Calculated properties

Sr2Bi2Te5 in P-3m1
functional: r2SCAN
ρ: 6.13 g/cm^3
E_compound − E_competing phases: 36 meV atom⁻¹
cohesive energy of the solid: 3.19 eV/atom

Hf₂Pd₂Au in I4/mmm, No. 139
functional: r2SCAN
ρ: 14.22 g/cm^3
E_compound − E_competing phases: 38 meV atom⁻¹
cohesive energy of the solid: 5.59 eV/atom
DOS at the Fermi level: 0.57 per eV per atom

CaCu₂O₄ in I4₁/a, No. 88
functional: Boltzmann equation in r²SCAN
relative coherence contribution to the lattice thermal conductivity at 300 K (BTE, r2SCAN): 1.96 %
κph anisotropy ratio (max/min, 300 K, r2SCAN-BTE): 1.33
lattice thermal conductivity along the least conductive direction at 300 K (BTE, r2SCAN): 15.01 W/m-K
mean relative phonon linewidth at 300 K (BTE, r2SCAN): 0.96 %
average κL (r2SCAN, 300 K): 16.7 W/m-K

FeBrCl in Cmc2₁, No. 36, element: Fe
functional: PBEsol+U+V
average linear-response Hubbard U: 5.55 eV
mean linear-response V (metal–ligand): 0.07 eV
PBEsol+U+V d-orbital weight at the VBM: 8 %

Li2Ga7 in Cm
functional: r2SCAN
total magnetic moment per atom: 0.00 μ_B/atom

LiMgAg4 in C2/m, (001) surface
functional: r2SCAN
surface energy σ: 0.91 J/m^2

La₃BiO₆ (211) in I2₁3, No. 199
functional: r2SCAN
remark: perhaps lowered by a distortion
surface energy σ: 0.87 J/m^2

Cu₂SiSe₃ in Cc, No. 9
functional: B3LYP
total magnetic moment per atom: 0.00 μ_B/atom

ordered Mg₀.₈Hg₀.₂Se in R3m, No. 160
functional: r2SCAN
compression modulus: 50 GPa

theta-Ni2Si in P63/mmc
functional: PBEsol
formation energy from the elements: -0.58 eV/atom
observed: Ni2Si (Pnma): formation enthalpy = -141 kJ/mol (thermochemical value of Oelsen and Samson-Himmelstjerna)

ZrO2 in P42/nmc
functional: PBE0
high-frequency dielectric constant ε∞: 4.71
frequency of the softest optical mode at the Brillouin-zone center: 108 1/cm
highest zone-centre vibrational frequency including the LO shift: 758 1/cm
observed: electronic permittivity = 4.9 (tetragonal, average over directions)

TaCuAl (101) in Amm2, No. 38
functional: r2SCAN
surface energy σ: 2.52 J/m^2

LaMg11Rh in C2/m
functional: r2SCAN
cell volume per atom: 22.6 Å^3/atom

CaPtCd2 in Pnma
functional: r²SCAN, from the Fermi surface
average Drude plasma frequency: 3.88 eV

Er₂Cu₂Pb in Cmmm, No. 65
functional: r2SCAN
formation energy from the elements: -0.45 eV/atom

FeIr7 in Fm-3m
functional: r2SCAN
shear modulus G: 212 GPa
elastic modulus (E): 528 GPa

Sr3Si2As4 in C2/c
functional: r2SCAN
max. principal κL (300 K, BTE, r2SCAN): 3.82 W/m-K
bulk-normalised phonon thermal conductivity κph/κph,bulk at grain size d = 50 nm and T = 300 K (r2SCAN): 58.8 %

SrMg₅Sb₄ (101̄2) in P3̄m1, No. 164
functional: r²SCAN+rVV10
surface energy σ: 0.53 J/m^2

Sm2MgCu2 in P4/mbm
functional: r2SCAN
cell volume per atom: 22.4 Å^3/atom

Hf₂InN in P6₃/mmc, No. 194, temperature: 300, mass of: N, mass: 56.0
functional: Boltzmann equation in r²SCAN, with N's mass set to 56
remark: without scattering by electrons; metallic, and in good metals electrons carry most of the heat; the lattice part leaves out scattering by electrons, so may be too high
orientation-averaged phonon thermal conductivity at 300 K from the Boltzmann transport equation using r²SCAN and a modified mass for one element: 13.69 W/m-K
phonon thermal conductivity κph in the highest-κ direction at 300 K, from the Boltzmann equation with r2SCAN and a modified mass for one element: 16.19 W/m-K
κ_lat along the lowest-conductivity axis (T = 300 K, BTE, r²SCAN, mass of one atomic species changed): 8.68 W/m-K
κL,max/κL,min at 300 K (r²SCAN, BTE, mass of one element modified): 1.87
orientationally averaged lattice thermal conductivity κl at 300 K with monoisotopic elements and mass substitution on one species (Peierls–Boltzmann equation, r2SCAN): 13.89 W/m-K
a-axis lattice thermal conductivity κ_lat at 300 K with mass substitution on one element (r2SCAN, phonon BTE): 16.19 W/m-K

LaTeF in P63/mmc
functional: r2SCAN
formation energy from the elements: -3.07 eV/atom

TiAlGe in I4₁/amd, No. 141
functional: r2SCAN
formation energy from the elements: -0.45 eV/atom

La2Zr2O7 in Fd-3m
functional: HSEsol
calculated smallest valence-to-conduction band separation at the same k-point: 5.57 eV
calculated electronic band gap Eg with SOC included: 5.54 eV
ρ: 6.19 g/cm^3
E_compound − E_competing phases: -54 meV atom⁻¹
observed: density = 6.05 g/cm³ (pyrochlore, ceramic, theoretical X-ray density, XRD lattice constant)

YMn₂PN in Cmcm, No. 63
functional: r2SCAN
total magnetic moment per atom: 0.00 μ_B/atom